Simulation summary

SnGeO₃ (space group R3̄c) was studied in r²SCAN, where its volume equals 15.4 Å³ per atom.
Within r2SCAN+U, Zn2VO4 (space group Imma) is found to have a volume of 10.6 Å³ per atom.
Within r2SCANh, CaZnWO5 (space group C2/m) is found to have a volume of 16.9 Å³ per atom.
CuLuS₂ (space group C2/m) was studied in r2SCAN+rVV10, where its volume equals 19.1 Å³ per atom. Experimentally, CuLuS2 (Pnma) has a volume of 20.06 Å³/atom (diffraction).
AgNdS₂ (space group R3̄m) was studied in r2SCAN+rVV10, where its volume equals 22.3 Å³ per atom.
Within r²SCAN, BN (space group R3m) is found to have a volume of 5.9 Å³ per atom. In the lab, BN (F-43m) shows a volume of 5.91 Å³/atom (diffraction).
Within r2SCAN+rVV10, Ca9YCu8O16Cl4 (space group Cmmm) is found to have a volume of 13.1 Å³ per atom.
Within r²SCAN, KNaTa2O6 (space group Fm-3m) is found to have a volume of 12.5 Å³ per atom.
Within r²SCAN, Ba2LaFe3O8 (space group P4/mmm) is found to have a volume of 13.4 Å³ per atom.
Ti₃Ac₂O₉ (space group I4/mcm) was studied in r²SCAN, where its volume equals 13.1 Å³ per atom.
BaZrP2 (space group R-3m) was studied in GGA-PBEsol, where its volume equals 23.9 Å³ per atom.
Within r²SCAN, Ti₆Hf₂ScN₁₁ (space group C2/m) is found to have a volume of 11.1 Å³ per atom.